{"compound": "trigonal TiWS3Te", "space_group": "P3m1", "method": "LDA", "DOS within ~0.2 eV of E_F [states/eV per atom]": 0.695, "maximum spin magnetic moment on a single atom [μ_B]": 0.001}
{"compound": "tetragonal V4TiSi3", "space_group": "I4/mcm", "method": "r²SCAN", "mean atomic volume [Å³ per atom]": 13.2}
{"compound": "monoclinic Pb4MgS3Se2", "space_group": "Cm", "system": "+4.5% [001]/[010] shear strain", "method": "PET-OMAD-S (machine-learned potential)", "E(ε) − E(0) [meV/atom]": 6.498, "σ_shear [GPa]": 1.824}
{"compound": "SiSe2", "space_group": "Pa-3", "method": "WC", "mean atomic volume [Å³ per atom]": 19.2, "lab value": "SiSe2 (Ibam): volume = 28.25 Å³/atom (diffraction)"}
{"compound": "hexagonal CuLi4AsF3", "space_group": "P6/mmm", "system": "+2.25% uniaxial deformation along [0001], cell otherwise fixed", "method": "LDA", "DOS within ~0.2 eV of E_F [states/eV per atom]": 0.453}
{"compound": "Ge5Si", "space_group": "P3m1", "method": "MACE-MPA-0 (machine-learned potential)", "softest optical mode frequency at q = 0 (negative if unstable) [1/cm]": 64.59}
{"compound": "ullmannite (nickel antimony sulfide)", "system": "under biaxial strain of +2.4% in the (001) plane", "method": "MACE-MPA-0 (machine-learned potential)", "E(ε) − E(0) [meV/atom]": 12.64, "mean biaxial stress (tension positive) [GPa]": 4.468}
{"compound": "Mo2SeTe3", "space_group": "P-6m2", "method": "PBE0@PBE", "calculated band gap [eV]": 1.40}
{"compound": "monoclinic ordered WS0.75Se1.25", "space_group": "Cm", "system": "+1.5% equibiaxial strain in (100), other strain components zero", "method": "PBE+D3(BJ)", "directional harmonic mean hole mass ⟨1/m_h*⟩⁻¹ [mₑ]": 0.696, "E(ε) − E(0) [meV/atom]": 6.514, "mean biaxial stress (tension positive) [GPa]": 3.683}
{"compound": "Sc7InN8", "space_group": "P2/m", "system": "-3% biaxial strain in the (001) plane", "method": "GGA-PBE", "mean atomic volume [Å³ per atom]": 11.2}
{"compound": "monoclinic Ni3PdSi4", "space_group": "Pm", "method": "GFN1-xTB (tight binding)", "remark": "doubtful: it relaxed to a cell whose proportions differ from the given one's by over 8%", "bulk modulus B [GPa]": 101}
{"compound": "tetragonal ordered W0.5Mo0.5O3", "space_group": "P4mm", "system": "+1.5% equibiaxial strain in (001), other strain components zero", "method": "GGA-PBEsol", "remark": "doubtful: the gap is so narrow that the bands may be crossed or inverted", "calculated minimum direct band gap [eV]": 0.134}
{"compound": "rhombohedral Al2B3As5", "space_group": "R3m", "method": "PET-OMat-S (machine-learned potential)", "bulk modulus B [GPa]": 91}
{"compound": "Mn2Fe5Ni", "space_group": "Amm2", "method": "GGA-PBEsol", "DOS within ~0.2 eV of E_F [states/eV per atom]": 1.605, "DOS spin polarization near E_F [%]": 4.31, "maximum spin magnetic moment on a single atom [μ_B]": 2.100}
{"compound": "tetragonal TaLi2SbO6", "space_group": "P4/m", "method": "GGA-PBE", "m_e* [mₑ]": 0.35}
{"compound": "zinc-blende gallium arsenide", "system": "under biaxial strain of -1% in the (001) plane", "method": "GGA-PBE", "calculated minimum direct band gap [eV]": 0.183, "lab value": "unstrained GaAs (F-43m): band gap = 1.35 eV (direct)"}